{"formula": "monoclinic Zn7Se4S2Te", "sg": "#8", "xc": "DFT (PBEsol)", "directional harmonic mean hole mass ⟨1/mh*⟩⁻¹ [m₀]": 0.312, "Hill shear modulus [GPa]": 29.53, "isotropic Young's modulus in the Voigt–Reuss–Hill (VRH) scheme [GPa]": 77.03, "highest Γ-point phonon frequency of the simulation cell [cm^-1]": 320.4, "excess enthalpy over a mechanical mixture of Imm2 Zn7Se6Te and Imm2 Zn7S6Te [meV/atom]": 3.136, "νH": 0.304}
{"formula": "rhombohedral Pb3SnSe2Te2", "sg": "#160", "xc": "DFT (PBEsol)", "V/N [Å³ per atom]": 30.2}
{"formula": "rhombohedral ordered Hg0.2Zn0.8Te", "sg": "#160", "case": "+3% [1-100] uniaxial strain", "xc": "r2SCAN+D4", "V/N [Å³ per atom]": 29.9}
{"formula": "tetragonal intermetallic Nb3In", "sg": "#123", "xc": "DFT (PBEsol)", "electrical resistivity at 300 K [μΩ-cm]": 25.5}
{"formula": "orthorhombic intermetallic Ti4PdAg", "sg": "#65", "xc": "DFT (LDA)", "DOS within ~0.2 eV of EF [states/eV per atom]": 0.624}
{"formula": "CsNaHgSe2", "sg": "I-4m2", "xc": "TASK", "effective mass of electrons [m₀]": 0.28}
{"formula": "cubic Hf3TaAs (hafnium tantalum arsenide)", "sg": "#221", "xc": "WC", "DOS within ~0.2 eV of EF [states/eV per atom]": 0.723}
{"formula": "SiGe", "sg": "P63mc", "case": "+0.5% biaxial strain in the (10-10) plane", "xc": "GFN1-xTB (tight binding)", "remark": "without LO-TO splitting", "highest-frequency Γ mode without LO–TO splitting [cm^-1]": 331, "experiment": "Si0.5Ge0.5 (diamond-type random alloy, Fd-3m): highest zone-centre phonon = 490 cm⁻¹ (film, 300 K, Raman scattering)"}